Calculated properties

Task: estimate the r2SCAN+rVV10 result for HfTaMoSe6 in P3.
Answer: volume 23.6 Å³ per atom

Q: What does r2SCAN+rVV10 give for ScWP2 in P1 (spin-unpolarized)?
A: The volume is 16.7 Å³ per atom.

Q: What does r2SCAN meta-GGA give for LiPaUO6 in C2/m?
A: The volume is 12.2 Å³ per atom.

Q: What does r2SCAN meta-GGA give for Cs2TlInO4 in I-4?
A: The volume is 21.5 Å³ per atom.

Task: estimate the r2SCAN meta-GGA result for Pt2IrO6 in P-3m1.
Answer: volume 12.1 Å³ per atom

Q: What does r2SCAN+U+rVV10 give for CrTiF8 in P21?
A: The volume is 11.9 Å³ per atom.

Q: What does r2SCAN meta-GGA give for Sc2In2N3 in P-3m1?
A: The volume is 16.5 Å³ per atom.

Q: What does r2SCAN meta-GGA give for Sc2SnB2 in Cmmm (no spin)?
A: The volume is 15.6 Å³ per atom.

Task: estimate the r2SCAN+rVV10 result for Fe2CuAuP2 in Pm.
Answer: volume 12.8 Å³ per atom

Q: What does r2SCAN+rVV10 give for TaPtTe3 in R-3m?
A: The volume is 25.9 Å³ per atom.

Task: estimate the r2SCAN meta-GGA result for Cu5MoO4 in C2/c.
Answer: volume 15.7 Å³ per atom

Q: What does r2SCAN meta-GGA give for Au2RuO3 in P2_1/c?
A: The volume is 13.3 Å³ per atom.

Task: estimate the r2SCAN meta-GGA result for LiV2C21S4 in P1.
Answer: volume 11.4 Å³ per atom

Q: What does HSE06 hybrid DFT give for Sr2NbMoO6 in P2_1/c?
A: The volume is 12.9 Å³ per atom.

Q: What does r2SCAN+rVV10 give for B2O2S in P21/m?
A: The volume is 16.2 Å³ per atom.

Q: What does r2SCAN meta-GGA give for η-Fe5Si3?
A: The volume is 11.4 Å³ per atom.
Experimentally, it has a volume of 11.58 Å³/atom (diffraction).

Q: What does r2SCAN meta-GGA give for Ni3Pd in P6_3/mmc?
A: The volume is 11.8 Å³ per atom.

Task: estimate the r2SCAN meta-GGA result for MgPdC in P4/mmm.
Answer: volume 14.2 Å³ per atom

Task: estimate the r2SCAN meta-GGA result for Ga2TaO5 in P2_1/c (spin-unpolarized).
Answer: volume 11.7 Å³ per atom

Task: estimate the r2SCAN+rVV10 result for SnIrS4 in C2/m.
Answer: volume 24.6 Å³ per atom

Task: estimate the r2SCAN meta-GGA result for Ba3FeWN5 in C2/m.
Answer: volume 18.5 Å³ per atom

Q: What does r2SCAN+U+rVV10 give for TiSO4 in Fmm2?
A: The volume is 19.2 Å³ per atom.

Task: estimate the r2SCAN meta-GGA result for TmB18C3 in C2/c.
Answer: volume 7.5 Å³ per atom

Q: What does r2SCAN+rVV10 give for MoTcBr7 in P-1?
A: The volume is 31.5 Å³ per atom.